| crystal | symmetry | case | functional | remark | result | experimental value |
|---|---|---|---|---|---|---|
| MoSi2-type Ni<sub>2</sub>Ta | - | under 5 GPa | PET-MAD-S 1.6 (machine-learned potential) | without LO-TO splitting | ω<sub>max</sub>(Γ) 276 cm^-1 | - |
| ordered NbAs<sub>0.5</sub>P<sub>0.5</sub> | Imm2, #44 | (001) biaxial strain, ε = -1% | PET-OMAD-S (machine-learned potential) | without LO-TO splitting | ω<sub>max</sub>(Γ) 368 cm^-1 | - |
| ordered AlSe<sub>0.25</sub>S<sub>0.75</sub> | P-3m1, #164 | P-3m1 ordered phase, 0% dissimilar pairs | PBE+D3(BJ) | - | formation energy -0.85 eV/atom | - |
| Ti<sub>2</sub>ZrHfS<sub>8</sub> | C222, #21 | - | DFT-r2SCAN | - | mean atomic volume 22.1 A^3/atom | - |
| Ta<sub>3</sub>CB<sub>2</sub> | Amm2, #38 | - | PET-OMAD-S (machine-learned potential) | - | mean atomic volume 11.8 A^3/atom | - |
| FeSi-type RuSi | P213 | - | DFT-PBE | - | cell parameter a 4.736 Å; mass density 8.077 g cm⁻³; average nearest-neighbour interatomic distance 2.392 Å | a = 4.706 Å, density 8.25 g/cm³ (FeSi type) |
| nickel | Fm-3m, #225 | - | LDA (VWN) | - | density of states within about 0.2 eV of the Fermi energy 1.690 states/eV per atom; avg. Fermi velocity v<sub>F</sub> 2.810 10⁵ m/s; spin polarization around the Fermi energy -78.96 %; maximum local spin moment 0.628 μ_B | ordered moment 0.6 μB (for Ni, reduced to saturation at 0 K) |
| MoTiN<sub>2</sub> | P3m1, #156 | under biaxial strain of +2.4% in the (0001) plane, other dimensions fixed | DFT-PBE | - | average nearest-neighbour interatomic distance 2.181 Å; distance from molybdenum to the closest atom in its first coordination shell 2.212 Å; longest Mo bond length in the first coordination shell 2.238 Å | - |
| Ni<sub>6</sub>MnGe<sub>6</sub> | P6/mmm, #191 | - | DFT-PBE | - | magnetic moment per atom 0.00 μ_B/atom | - |
| wurtzite carborundum | - | (11-20) biaxial strain, ε = -2% | MEAM (force field) | - | mean atomic volume 10.0 A^3/atom | unstrained SiC (P63mc): volume 10.34 Å³/atom (diffraction) |
| ordered Sn<sub>0.5</sub>Si<sub>0.5</sub>O<sub>2</sub> | P2, #3 | +1.5% strain applied along the [100] axis | DFT-PBEsol | - | average electron effective mass 0.46 m_0 | - |
| Sn<sub>3</sub>Ge<sub>2</sub>SiN<sub>8</sub> | C2/m, #12 | +2% strain applied along the [001] axis | PET-OMat-S (machine-learned potential) | - | mean atomic volume 11.7 A^3/atom | - |
| Ge<sub>2</sub>Sc<sub>2</sub>S<sub>2</sub>Te<sub>3</sub> | Cm, #8 | - | DFT-PBE | - | mean atomic volume 26.5 A^3/atom | - |
| ordered In<sub>0.4</sub>Ga<sub>0.6</sub>P | R3m, #160 | under 4 GPa | PET-OMAD-S (machine-learned potential) | without LO-TO splitting | ω<sub>max</sub>(Γ) 388 cm^-1 | - |
| Bi4SSeTe4 | C2/m, #12 | - | PBE+D3(BJ) | - | cell parameter a 19.90 Å; lattice constant b 4.272 Å; unit cell dimension c 7.396 Å; mass density 7.757 g cm⁻³; average nearest-neighbour interatomic distance 3.031 Å; β angle of the conventional unit cell 97.14 deg | - |
| zirconium(IV) oxide | C2/m, #12 | - | rigid-ion Morse (force field) | - | mean atomic volume 15.1 A^3/atom | ZrO2 (P21/c): volume 11.74 Å³/atom (diffraction) |
| AlB2-type titanium diboride | P6/mmm, #191 | - | revPBE | - | calculated energy gap 0.00 eV | band gap 0 eV (a metal, no gap) |
| Zr<sub>4</sub>C<sub>3</sub> | R-3m, #166 | - | PBE+D3(BJ) | - | mean atomic volume 14.6 A^3/atom | - |
| GaNiPdCu | F-43m, #216 | - | DFT-PBE | - | mass density 9.491 g cm⁻³; average nearest-neighbour interatomic distance 2.569 Å; cell parameter a 5.933 Å; ⟨d<sub>NN</sub>⟩ (Pd site, 8-fold coordination) 2.569 Å | - |
| SrHgBr3 | R3c | - | BLYP | doubtful: it includes the strain energy of another functional's geometry | formation energy -1.33 eV/atom | - |
| CrBaSb<sub>2</sub> | I4/mmm, #139 | - | DFT-PBE | - | density of states within about 0.2 eV of the Fermi energy 0.717 states/eV per atom; maximum local spin moment 3.849 μ_B | - |
| Hf2CN | P-3m1 | - | DFT-r2SCAN | - | mean atomic volume 12.0 A^3/atom | - |
| NiPd<sub>2</sub>Ge<sub>2</sub>Si | P-4m2, #115 | - | SevenNet-l3i5 (machine-learned potential) | - | mean atomic volume 15.2 A^3/atom | - |
| gallium chloride | - | ultrathin sheet | HSEsol | - | electron affinity χ 3.47 eV | - |